BiCo3C9O9 (P63mc): theory against experiment

Volume. Calculations give 15.91 Å³/atom with r2SCAN+rVV10. Experiment gives 17.69 Å³/atom (diffraction).